Calculated properties

tetragonal Al$_2$GeS in I-42d; r2SCAN meta-GGA; calculated electronic band gap 1.48 eV
orthorhombic Ba$_3$Sr$_4$O$_7$ in Immm; HSE06 hybrid DFT; calculated electronic band gap 3.84 eV
GaAsO4 in C2221; HSE06 hybrid DFT; calculated electronic band gap 5.44 eV
rhombohedral germanium monotelluride; G0W0 with spin-orbit coupling; calculated electronic band gap 0.63 eV [measured: optical gap = 0.8 eV (crystalline, approximate absorption edge, probably Burstein-shifted above the true gap)]
CuAu-I Ga$_{0.5}$Al$_{0.5}$As; r2SCAN meta-GGA; calculated electronic band gap 1.47 eV
tetragonal CaNi$_2$As$_2$ in I4/mmm; revTPSS; calculated electronic band gap 0.00 eV [measured: band gap = 0 eV (a metal, no gap)]
tetragonal Ca$_2$PbSiN$_4$ in I-42m; HSE06 hybrid DFT; calculated electronic band gap 0.76 eV
tetragonal Cu$_2$BeI$_4$ in I-42m; HSE06 hybrid DFT; calculated electronic band gap 3.78 eV
AgGaTe2 in I-42d; HSEsol; calculated electronic band gap 1.21 eV [measured: band gap = 1.32 eV (chalcopyrite, 298 K, direct)]
monoclinic ordered CuAlTe$_{1.5}$Se$_{0.5}$ in C2; HSE06 hybrid DFT; calculated electronic band gap 2.05 eV
monoclinic SrAlSiN$_3$ in Cc; HSE06 hybrid DFT; calculated electronic band gap 4.60 eV
Ca6N3H2Br in P-3m1; HSE06 hybrid DFT; calculated electronic band gap 3.11 eV